DFT results

Task: estimate the DFT (r2SCAN) result for GeSi11 (C2) (remark: doubtful).
Answer: electron effective mass m* 0.28 m_e

Q: What does DFT (PBE) give for Na3LiS4 (P-3m1) (+1.2% biaxial strain in the (0001) plane)?
A: The electron effective mass m* is 0.68 m_e.

Task: estimate the PET-OMAD-S (machine-learned potential) result for SiGe (I212121).
Answer: V/N 21 Å3/atom

Task: estimate the DFT (PBEsol) result for Li7SbO6 (R3) (applied [1-100]–[11-20] shear of +3.6%).
Answer: electron effective mass m* 0.65 m_e

Task: estimate the WC result for GaAl2P2N (Imm2).
Answer: electron effective mass m* 0.21 m_e

Task: estimate the r2SCAN+rVV10 result for a freestanding sheet of GeBi2Se2Te2 (remark: doubtful).
Answer: E_vac − E_VBM 6.1 eV

Q: What does DFT (r2SCAN) give for Na3As-type Na3Sb (under 0.5 GPa)?
A: The V/N is 28 Å3/atom.
Measurements on Na3Sb (P63/mmc) at ambient pressure find a volume of 29.48 Å³/atom (diffraction).

Task: estimate the optB88-vdW result for PtCu6 (R-3m) (remark: doubtful: it includes the strain energy of another functional's geometry).
Answer: E_form 0.0 eV/atom

Q: What does RPBE give for the bismuth cobalt aluminum oxide Bi2CoAlO6 (Pmm2) (remark: not the ground state)?
A: The total magnetic moment per atom is 0.4 μB/atom.

Q: What does r2SCAN+D3(BJ) give for SbGaSe2Te (R3m)?
A: The calculated smallest direct gap is 0.674 eV.

Task: estimate the DFT (PBEsol) result for the gadolinium tantalum oxide GdTaO4 (P2/c) ((100) plane strained biaxially by +1.5%).
Answer: largest local magnetic moment (spin contribution) 6.785 μ_B, energy relative to the unstrained structure 4.086 meV atom⁻¹ and ⟨σ∥⟩ (tension positive) 3.741 GPa

Task: estimate the CHGNet 0.3.0 (machine-learned potential) result for spinel CuCr2Se4 (+0.8% [001] uniaxial strain).
Answer: V/N 20 Å3/atom
In the lab, unstrained CuCr2Se4 (Fd-3m) shows a volume of 19.72 Å³/atom (293 K, diffraction).

Q: What does r2SCAN+D3(BJ)-ATM give for YScSi2O7 (C2)?
A: The electron effective mass m* is 1.92 m_e.

Task: estimate the PBE+rVV10L result for NbCrCSi (R3m) (under 6 GPa).
Answer: total magnetic moment per atom 0.2 μB/atom

Task: estimate the hybrid DFT (HSE06) result for the manganese iron nitride MnFe7N2 (P4/mmm).
Answer: calculated band gap 0.0 eV

Q: What does PET-OMat-S (machine-learned potential) give for ZnMnSSe (R3m) (remark: not the ground state)?
A: The elastic modulus C44 is 21.50 GPa, the Hill-averaged Poisson ratio is 0.345, the longitudinal wave velocity of the polycrystalline aggregate is 4.379 km s⁻¹, the S-wave velocity of the polycrystalline material is 2.128 km s⁻¹ and the Debye temperature from elastic constants is 269.6 K.